Simulation summary

Within r²SCAN, Ge1 Li1 Zn1 in P-6m2, hexagonal is found to have an energy of formation of -0.28 eV per atom.
Within r²SCAN, Nb2 Re1 Rh1 in Fm-3m, cubic is found to have a largest atomic moment of 0.57 μB, a magnetisation of 0.00 T, a size of the spin polarisation at Fermi level of 0.0 % and a lead of parallel spins over the best other order of -17 meV per magnetic atom.
Within r²SCAN, Cr1 F4 In1 in P4/mmm, tetragonal is found to have a mean electron mass of 1.12 electron masses.
Within r²SCAN+rVV10, BaTe2 in I4/mcm is found to have a net moment of 0.00 μB per atom.
Mo1 S2 Se2 W1 in P-6m2, hexagonal was studied in HSE, where its calculated least direct gap equals 0.88 eV. Measurements on Mo1 S2 Se2 W1 (alloy, P63/mmc) find an optical gap of 1.74 eV (nanostructure, UV-Vis absorbance).
Within r²SCAN, Ge2 Re1 Ti2 in P4/mbm, tetragonal (no spin) is found to have a volume of 15.2 Å³ per atom.
Cl2 Mg1 Tl2 in P-3m1, trigonal was studied in r²SCAN+rVV10, where its net moment equals 0.00 μB per atom.
Na2BeSiO4 in Cm was studied in r²SCAN, where its density equals 2.81 g/cm³ and its cohesive energy equals 5.37 eV/atom.
Ba1 Bi2 Ca2 in P-3m1, trigonal was studied in r²SCAN+rVV10, where its energy of formation equals -1.13 eV per atom.
Within r²SCAN, Cs2 In3 in I4/mmm, tetragonal is found to have a plasmonic quality −ε1/ε2 at 532 nm of 0.21, a reflectance at 532 nm of 56 %, a transmittance of daylight through a film 10 nm thick of 24 % and a contrast of the reflectance between polarisations at 532 nm of 6 points.
Within r²SCAN, Mg1 Na2 Pt3 in R-3m, rhombohedral is found to have a net moment of 0.00 μB per atom.
Within r²SCAN, Ga5 Ni1 Y3 in P-62m, hexagonal is found to have an energy of formation of -0.74 eV per atom.
Within linear response in PBEsol, Nb4W in Fmmm is found to have an electron-phonon coupling λ of 0.87.
Within r²SCAN, TaNS in Pmmn is found to have an energy of formation of -1.18 eV per atom.
Within Boltzmann equation in PBEsol, La4 O4 Se3 in Amm2, orthorhombic (temperature: 300) is found to have a mean lattice thermal conductivity at 300 K by the Boltzmann equation in PBEsol of 4.41 W/(m K).
Within r²SCAN+rVV10, Cu3 Nb1 S2 Se2 in Cmm2, orthorhombic is found to have a change of the mean refractive index with pressure of 33.06 10⁻³ per GPa, a largest stress-optic coefficient of 22.17 per TPa, a largest acousto-optic figure of merit for longitudinal sound of 47.96 10⁻¹⁵ s³/kg and a largest Brillouin figure n⁷p²/ρv of 2032 10⁻⁹ m² s/kg.